At the HSE06 level, trigonal Ni2Ga2Sn (P-3m1, #164) (-1.5% (0001) biaxial strain) shows a theoretical band gap E_g of 0.00 eV.
According to LDA, CdSc2O4 (P-42m) has a lowest zone-center optical phonon frequency (negative if imaginary) of 102.9 cm^-1.
At the HSE06 level, orthorhombic barium aluminate (Ama2, #40) shows a theoretical minimum direct band gap of 5.588 eV. As measured, BaAl2O4 (P63) has a band gap of 5.8 eV (approximate).
According to PBEsol, VPd (Pmma) has a bulk modulus of 219 GPa.
At the vdW-DF3-opt2 level, Be3HgS4 (P-43m) shows a mean atomic volume of 17.0 Å³ per atom.
According to optB88-vdW, Cs2Ag2Cd2Te3Se (C2) has a formation energy of -0.69 eV/atom.
At the PET-OMAD-S (machine-learned potential) level, cubic CaCd3F8 (Pm-3m, #221) shows a bulk modulus of 102 GPa.
According to PET-OMAD-S (machine-learned potential), hexagonal ZnV4GaC2 (P-6m2, #187) has a formation energy of -0.51 eV/atom.
At the PBEsol level, trigonal WTiSi3C5 (P3m1, #156) (uniaxial [11-20] strain of -1.6%) (remark: doubtful: the cells may differ in a second way, such as a distortion that only some of them made, so their differences needn't come from the stated change) shows a N(E) within ~0.2 eV of E_F of 0.258 states/eV per atom, a strain energy per atom of 0.332 meV/atom and a σ (uniaxial, tension positive) of -4.041 GPa.
According to r²SCAN+D3(BJ), monoclinic BaMgB2O5 (C2, #5) (+0.5% (100) biaxial strain) has a strain energy per atom of 0.231 meV/atom and a half-trace of the in-plane stress tensor (compression negative) of 0.571 GPa.
At the r²SCAN level, Pt2Si (I4/mmm) (+2% uniaxial strain along [001]) shows an electrical resistivity at 300 K of 4.2 uOhm cm. Measurements on Pt2Si (I4/mmm) find a resistivity of 35.2 μΩ cm (film, 295 K, four-point probe).
According to PET-OMAD-S (machine-learned potential), MgTaPt2 (P4/mmm) has a bulk modulus of 164 GPa.
At the HISS level, orthorhombic TiFeO3 (Amm2, #38) (remark: without LO-TO splitting) shows a highest optical phonon frequency at Γ of 702 cm^-1. In the lab, TiFeO3 (ilmenite, R-3) shows a highest zone-centre phonon of 681.7 cm⁻¹ (300 K, Raman spectroscopy).
At the PBEsol level, α-boron (remark: without LO-TO splitting) shows a highest optical phonon frequency at Γ of 1183 cm^-1.
At the PET-OMAD-S (machine-learned potential) level, orthorhombic Al6P5As (Pmm2, #25) shows a G_Hill of 41.26 GPa, a polycrystalline Young's modulus (Hill) of 105.6 GPa, a ν_H of 0.280, an empirical-model Hv of 6.231 GPa, a longitudinal wave velocity of the polycrystalline aggregate of 7.205 km/s and a speed of sound (shear waves, polycrystal) of 3.983 km/s.
According to r²SCAN, RuPdAlGa (Pmmm) (on the lattice of RuPdZnGa) has a mean distance to the closest neighbouring atom of 2.589 angstrom and a mean Al-site bond distance (CN = 14) of 2.785 angstrom.
At the BEEF-vdW level, CsMgAs (P4/nmm) shows a mean atomic volume of 32.8 Å³ per atom.
According to r²SCAN, MgCdSeS (I41md) (remark: doubtful) has a m_e* of 0.28 m_0.
According to SCAN+rVV10, hexagonal Mg3PdAl3Ge2 (P-62m, #189) has a theoretical band gap E_g of 0.00 eV.
At the PET-MAD-S 1.6 (machine-learned potential) level, K2NiF4-type Rb2MgF4 shows a mean atomic volume of 16.1 Å³ per atom.
According to HSE06, tetragonal BeGaAlTe4 (I-4, #82) has a lowest zone-center optical phonon frequency (negative if imaginary) of 72.50 cm^-1.
According to SCAN, orthorhombic ordered Ta0.5Nb0.5N (Pmma, #51) has a mean atomic volume of 10.7 Å³ per atom.
At the rev-vdW-DF2 level, 1T-platinum ditelluride (-1.6% (0001) biaxial strain) shows a mean atomic volume of 26.1 Å³ per atom. In experiments on unstrained PtTe2 (P-3m1), the volume is 24.43 Å³/atom (diffraction).
At the PET-MAD-S 1.6 (machine-learned potential) level, cotunnite HfO2 (Pnma) (-2.4% biaxial strain in the (001) plane) shows a mean atomic volume of 9.6 Å³ per atom. When unstrained HfO2 (P21/c) is measured, the volume is 11.53 Å³/atom (diffraction).
At the r²SCAN level, tetragonal BeCa3O4 (I-42m, #121) shows a mean atomic volume of 13.0 Å³ per atom.
According to TM, tetragonal BeCu2Br4 (I-42m, #121) has a formation energy of -0.63 eV/atom.
At the HSE06 level, rhombohedral HfTa2VC3 (R3m, #160) shows a theoretical band gap E_g of 0.00 eV.
According to PBEsol, W2TaAl3 (Cmmm) has a N(E) within ~0.2 eV of E_F of 0.507 states/eV per atom, a G_Hill of 88.20 GPa, a polycrystalline Young's modulus (Hill) of 229.7 GPa, a ν_H of 0.302, a longitudinal wave velocity of the polycrystalline aggregate of 5.252 km/s and a speed of sound (shear waves, polycrystal) of 2.798 km/s.
According to PBEsol, rhombohedral YZrCo3Al (R3m, #160) has a N(E) within ~0.4 eV of E_F of 1.058 states/eV per atom, a maximum zone-centre vibrational frequency of the computational cell of 408.1 cm^-1 and a ΔE_mix vs. R-3m Zr2Co3Al and R-3m Y2Co3Al of 30.34 meV/atom.
At the SevenNet-l3i5 (machine-learned potential) level, tetragonal SrCa2LaNi (P4/mmm, #123) (-1.5% (100) biaxial strain) shows a mean atomic volume of 36.0 Å³ per atom.
At the PET-MAD-S 1.6 (machine-learned potential) level, orthorhombic Ca2Al2In (Immm, #71) (remark: without LO-TO splitting) shows a highest optical phonon frequency at Γ of 294 cm^-1.
At the optB88-vdW level, InAlPAs (Pmc21) (on the lattice of InAlPSb) (remark: doubtful: the gap is so narrow that the bands may be crossed or inverted) shows a theoretical band gap E_g of 0.14 eV.